Calculated properties

formula, space group, case, functional, remark, result, expt.
Al3Ni2Ru4Ti2Si, I4mm, biaxially strained by -3% in the (001) plane, vdW-DF3-opt1, -, density of states within about 0.4 eV of the Fermi energy 0.501 states/eV per atom, -
In5Ni, I4/mcm, "+1.5% (001) biaxial strain, out-of-plane dimension fixed", DFT (LDA), -, density of states within about 0.4 eV of the Fermi energy 0.372 states/eV per atom, -
Cr (chromium), Im-3m, biaxially strained by -1% in the (001) plane, TPSS, -, density of states within about 0.2 eV of the Fermi energy 0.674 states/eV per atom; mean magnitude of the group velocity on the Fermi surface 5.470 10⁵ m/s; elastic strain energy 4.365 meV atom⁻¹; average in-plane stress (tensile positive) -6.215 GPa, -
GaZn2AgO4, I-42m, -, DFT-PBEsol, -, volume per atom 13 Å³ per atom, -
Ni2CoTiGe2, P4mm, -, PBEsol+DMFT, -, largest lasting magnetic moment of any d shell in the paramagnetic regime 0.682 μB; largest equal-time local magnetic moment of any d shell 1.629 μB; mass enhancement m*/m 1.625, -
ilmenite-type lithium niobate, R-3, -, DFT-PBEsol, doubtful, electron effective mass m* 2.28 m0, -
RuNiAl2, P4/mmm, -, SevenNet-0 (machine-learned potential), -, lowest zone-centre optic mode frequency (negative when imaginary) 117.1 1/cm, -
SnZn3CdO6, R3m, "[1-100], [0001] shear strain component = +2.25%", WC, -, elastic strain energy 0.602 meV atom⁻¹; shear component of the stress tensor 0.685 GPa, -
Mn3LiC, Pm-3m, -, DFT-PBEsol, -, volume per atom 11 Å³ per atom, -
ZnSn2PbSe4, P2/m, -, DFT (r2SCAN), -, heat of formation -0.4 eV per atom, -
Ru3HfC, Pm-3m, -, OFR2, -, volume per atom 13 Å³ per atom, -
A7 P, R-3m, +0.5% uniaxial strain along [1-100], rev-vdW-DF2, -, calculated bandgap 0.0 eV, "unstrained P (black phosphorus (orthorhombic), Cmce): band gap = 0.33 eV (4.4 K, scanning tunneling spectroscopy)"